Computed values

formula	space group	system	method	E$_{form}$ [eV atom⁻¹]	measured
O$_6$Pa$_2$Pb	Immm, orthorhombic	-	r²SCAN	-3.3	-
Fe2Pd5Au2	C2/m	-	r²SCAN	-0.1	-
Cr$_2$GaO$_5$	Cmcm, orthorhombic	-	r2SCAN+rVV10	-2.2	-
HfI$_6$In$_2$	P2$_1$/c, monoclinic	-	r2SCAN+rVV10	-0.8	-
In(IO$_3$)$_3$ (indium iodate)	R-3, rhombohedral	-	r²SCAN	-0.6	-
Fe17O18	P-1	-	r2SCAN+U+rVV10	-1.5	-
Ca$_3$O$_7$Sn$_2$	Cmc2$_1$, orthorhombic	-	HSE	-2.4	-
double perovskite LiO$_6$ReSr$_2$	I4/m, tetragonal	-	r²SCAN	-2.6	-
MnNiO$_4$Zn	Imma, orthorhombic	-	r2SCAN+U	-1.7	-
Zn2AsCl	I-42d	-	r2SCAN+rVV10	-0.6	-
Li$_2$MoO$_4$ (lithium molybdate)	R-3, rhombohedral	-	r²SCAN	-2.3	formation enthalpy -1520 kJ/mol (298.15 K, National Bureau of Standards evaluation of thermochemical measurements)
N$_7$Ti$_6$	R-3m, rhombohedral	spin-restricted	r²SCAN	-1.7	-
double perovskite LiO$_6$OsSr$_2$	-	-	r²SCAN	-2.2	-
Cu$_3$O$_6$Sc	Ia-3, cubic	-	r2SCAN+U	-1.2	-
CsBaTa3Ru8In2Sn5	Pmm2	-	r2SCAN+rVV10	-0.4	-
wurtzite-stannite CdCu$_2$Se$_4$Si	-	-	r²SCAN	-0.5	-